| Formula | Space group | Case | Theory | Remark | Result | measured |
|---|---|---|---|---|---|---|
| SrPbLuTaO6 | R3 | - | r2SCAN meta-GGA | - | volume 14.1 Å³ per atom | - |
| B2 TiNi | Pm-3m | - | the RPA on formation and cohesion (on PBE's orbitals) | - | ACFDT-RPA formation energy -0.34 eV per atom; cohesive energy in the random-phase approximation 4.54 eV per atom | formation enthalpy -15.9 kcal/mol (CsCl type, 298 K) |
| SnTaS2 | P6_3/mmc | - | DFT (PBE) | - | rigidity modulus 31 GPa; modulus of elasticity in tension 82 GPa | - |
| BiCl3 | Pnma | - | HSE06 hybrid DFT | - | computed Eg 4.29 eV | - |
| Zr3Nb2GaAl3 | Cmcm | - | r2SCAN meta-GGA | - | ρ_calc 6.12 g/cm^3; E_compound − E_competing phases 56 meV atom⁻¹; crystal binding energy relative to isolated atoms 5.30 eV per atom; DOS at EF 0.70 per eV per atom | - |
| Rb2O | I41/amd | - | r²SCAN+rVV10 | - | heat of formation -1.01 eV per atom | Rb2O (Fm-3m): formation enthalpy -339 kJ/mol (298 K, Kubaschewski thermochemical tables) |
| KMgCl3 | Pm-3m | - | G0W0 with the Bethe-Salpeter equation (from r²SCAN) | estimated for the indirect exciton, with the direct one at 7.59 eV | computed Eg^opt (G0W0+BSE) 7.14 eV | - |
| Ba8Co8O23 | Cm | - | r²SCAN+U | the magnetic order is undecided | highest magnetic moment on any atom 2.89 μ_B; saturation magnetization 0.00 T; ferromagnetic stabilization energy relative to the lowest competing magnetic order -1 meV per magnetic atom | - |
| V4CrC4 | I4/m | - | r2SCAN meta-GGA | - | heat of formation -0.54 eV per atom | - |
| MgCdS2 | F-43m | wavelength: 2090 | at 2090 nm, r²SCAN carried to HSE06's gap by Miller's rule | - | max. d_eff (phase-matched, λ = 2090 nm) 0.00 pm/V; d_eff²/n³ for phase-matched SHG at 2090 nm 0.00 pm²/V²; powder d_eff (λ = 2090 nm) 4.07 pm/V; maximum second-order NLO coefficient d with the second harmonic co-polarized with the 2090 nm pump 5.56 pm/V | - |
| Pd3Al | Pm-3m | - | r2SCAN meta-GGA | - | net spin moment 0.00 μB/atom | - |
| BiTeBr | P3m1 | - | DD-RSH-CAM with spin-orbit coupling | - | computed DD-RSH-CAM Eg(min. direct) − Eg(fundamental) 0.03 eV | - |
| AgFe2O4 | P-1 | - | r2SCAN meta-GGA | - | highest magnetic moment on any atom 3.83 μ_B; saturation magnetization 0.00 T; ferromagnetic stabilization energy relative to the lowest competing magnetic order -145 meV per magnetic atom | - |
| Ti2VRh3As3 | I-4m2 | - | DFT (PBE) | - | ρ_calc 7.44 g/cm^3; E_compound − E_competing phases 41 meV atom⁻¹; crystal binding energy relative to isolated atoms 5.38 eV per atom; DOS at EF 0.24 per eV per atom | - |
| Tl2HgSnTe4 | I-42m | - | r²SCAN with spin-orbit coupling | - | valley splitting energy at the top of the valence band with the r2SCAN meta-GGA 0.000 meV | - |
| ZrBeB4 | Cmmm | - | r2SCAN meta-GGA | - | net spin moment 0.00 μB/atom | - |
| YMgNi2Ga2 | P6/mmm | - | r2SCAN meta-GGA | - | heat of formation -0.48 eV per atom | - |
| TlBiS2 | Fd-3m | - | DFT (PBE) | - | net spin moment 0.00 μB/atom | - |
| K2PdF4 | C2/m | - | r²SCAN+rVV10 | - | net spin moment 0.00 μB/atom | - |
| Sc6NiSi2 | P-62m | - | DFT (PBE) | - | ρ_calc 3.57 g/cm^3; E_compound − E_competing phases 74 meV atom⁻¹; crystal binding energy relative to isolated atoms 4.80 eV per atom; DOS at EF 1.19 per eV per atom | - |
| Sr2FeSbO6 | P21/c | - | a learned potential, on a structure that the potential relaxed and DFT didn't | - | mean atomic volume of the structure optimised with a machine-learned potential and not with DFT 12.23 Å³ per atom; E_f (MLIP energy and geometry, not DFT-relaxed) -2.473 eV per atom; MLIP energy above competing phases (MLIP-relaxed structure, no DFT relaxation) 26 meV atom⁻¹ | - |
| CaBiO2Cl | P21/m | - | HSE06 hybrid DFT | - | heat of formation -2.04 eV per atom | - |
| TlIn3S5 | C2/m | - | HSE06 hybrid DFT | - | computed direct band gap 2.64 eV | - |
| FeOsO4 | Cmmm | - | r2SCAN meta-GGA | - | volume 10.6 Å³ per atom | - |
| Hf3MoRe5 | P-3m1 | - | r2SCAN meta-GGA | - | heat of formation -0.37 eV per atom | - |
| TiH | Cccm | - | DFT (PBEsol) | - | heat of formation -0.42 eV per atom | - |
| CsBaAuGe4 | P21/m | - | r²SCAN+rVV10 | - | heat of formation -0.40 eV per atom | - |
| VSBr | P-3m1 | - | r²SCAN+rVV10 | the magnetic order is undecided | highest magnetic moment on any atom 1.75 μ_B; saturation magnetization 0.35 T; ferromagnetic stabilization energy relative to the lowest competing magnetic order 0.2 meV per magnetic atom | - |
| 1T-PtS2 | P-3m1 | - | r²SCAN+D4 | - | computed Eg 0.87 eV | band gap 0.95 eV |
| MnIn2GaO6 | P-6m2 | - | r2SCAN meta-GGA | - | crystal binding energy relative to isolated atoms 4.74 eV per atom; DOS at EF 0.026 per eV per atom | - |
| 1T-SnSe2 | P-3m1 | - | r²SCAN+rVV10 | - | exfoliation energy 16.7 meV/Å^2 | - |
| YPdGa2 | Cmcm | - | DFT (PBE) | - | compression modulus 96 GPa | - |